| compound | symmetry | case | method | remark | result | experiment |
|---|---|---|---|---|---|---|
| ZnIn2Se4 | P-42m | - | r²SCAN+D4 | - | lowest q = 0 optical phonon frequency ν_opt (minus sign if imaginary) 55.04 cm⁻¹; mean high-frequency relative permittivity 6.854; static refractive index n(0) averaged over directions 2.618 | ZnIn2Se4 (I-4): electronic permittivity = 6.84 (film, nanostructure, transmittance and reflectance) |
| CsSbCl6 | R-3 | +2.4% biaxial strain in the (0001) plane, other dimensions held | PET-OMat-S (machine-learned potential) | - | strain energy Es 0.822 meV/atom; average in-plane stress (tensile positive) 0.166 GPa | - |
| PbLa2TiO6 | P2_1/c | - | r2SCAN | - | atomic volume 14.7 Å³ per atom | - |
| 1T-NbSe2 | P-3m1 | at 4 GPa | GFN1-xTB (tight binding) | - | atomic volume 16.4 Å³ per atom | NbSe2 (P-6m2) at ambient pressure: volume = 21.56 Å³/atom (diffraction) |
| ordered In0.25Al0.75Se | P6_3mc | - | r²SCAN+D3(BJ) | - | unit-cell edge length a 3.804 Å; unit cell dimension c 33.14 Å; density 4.091 g/cm^3; average nearest-neighbor distance ⟨dNN⟩ 2.496 Å; distance from aluminum to the closest atom in its first coordination shell 2.458 Å; longest center-to-vertex distance in the Al coordination polyhedron 2.659 Å | - |
| ZnRhF6 | R-3 | under biaxial strain of +1.6% in the (0001) plane | r²SCAN+rVV10 | - | net magnetization 0.12 μB/atom | - |
| gamma-TeO2 | P212121 | +4.5% shear strain between [010] and [001] | r2SCAN | - | computed band-gap energy 3.47 eV | unstrained TeO2 (α, P41212): optical gap = 3.75 eV |
| La3CoSn | Pm-3m | - | r2SCAN | without LO-TO splitting | highest phonon wavenumber at q = 0 (without LO–TO splitting) 122 cm⁻¹ | - |
| In2Ga2AlAs5 | Imm2 | - | PET-OMAD-S (machine-learned potential) | - | atomic volume 24.8 Å³ per atom | - |
| thortveitite-type Sc2Ge2O7 | C2/m | -0.75% biaxial strain in the (100) plane | PBEsol | - | lowest q = 0 optical phonon frequency ν_opt (minus sign if imaginary) -55.28 cm⁻¹ | - |
| Y2N | R-3m | - | vdW-DF-cx | doubtful: it includes the strain energy of another functional's geometry | formation energy from the elements -1.35 eV atom⁻¹ | - |
| ordered Sc2Se0.5S2.5 | Pm | - | optB88-vdW | doubtful: it includes the strain energy of another functional's geometry | formation energy from the elements -2.07 eV atom⁻¹ | - |
| ScTiO | P4/nmm | - | MACE-MPA-0 (machine-learned potential) | - | VRH shear modulus G 59.66 GPa; VRH Young's modulus 153.7 GPa; elastic tensor component C11 217.2 GPa; elastic tensor component C12 80.90 GPa; elastic tensor component C13 86.89 GPa; elastic tensor component C33 156.1 GPa | - |
| MgPb2S2Se | I4/mmm | - | PBEsol | - | atomic volume 24.1 Å³ per atom | - |
| ordered K1.5Na0.5Te | P-4m2 | - | HSE06 | - | formation energy from the elements -1.09 eV atom⁻¹ | - |
| SrMgNBr | R-3m | - | HSE06 | - | computed lowest direct band-gap energy E_dir 3.068 eV | - |
| CsRbNaAlH6 | F-43m | (001) biaxial strain, ε∥ = +1%, ε⊥ = 0 | PBEsol | - | strain energy Es 0.556 meV/atom; average in-plane stress (tensile positive) 0.598 GPa | - |
| AgTlSe | Pnma | - | PBEsol | without LO-TO splitting | highest phonon wavenumber at q = 0 (without LO–TO splitting) 161 cm⁻¹ | - |
| SrGaSb | P3m1 | - | HSE06 | - | computed lowest direct band-gap energy E_dir 0.791 eV | - |
| ScZn3InO6 | R3m | - | LDA | - | atomic volume 12.1 Å³ per atom | - |
| RbKLi2Se2 | P4mm | - | r2SCAN | - | effective mass of electrons 0.29 m₀ | - |
| SnHfO3 | R3m | - | PET-MAD-S 1.6+D3(BJ) (machine-learned potential) | - | lowest q = 0 optical phonon frequency ν_opt (minus sign if imaginary) 129.4 cm⁻¹; orientation-averaged phonon thermal conductivity at 300 K 5.409 W/(m·K); phonon thermal conductivity perpendicular to the c-axis at 300 K 6.069 W/(m·K); lattice thermal conductivity in the c direction at 300 K 4.087 W/(m·K); mean phonon thermal conductivity κph at 300 K, excluding phonon-isotope scattering 5.445 W/(m·K) | - |
| AlB2-type manganese diboride | P6/mmm | under +1.12% shear between [0001] and [11-20] | PBEsol+SOC | - | mean density of states in a window of roughly ±0.4 eV centred on EF 0.268 states/eV per atom; largest atomic spin magnetic moment 2.378 μ_B; maximum magnitude of the site-projected orbital moment 0.003 μ_B | unstrained MnB2 (P6/mmm): ordered moment = 2.6 μB (for Mn, 77 K) |
| SbInS3 | R3c | - | PBEsol | - | lowest q = 0 optical phonon frequency ν_opt (minus sign if imaginary) 51.31 cm⁻¹; mean high-frequency relative permittivity 11.75; static refractive index n(0) averaged over directions 3.428 | - |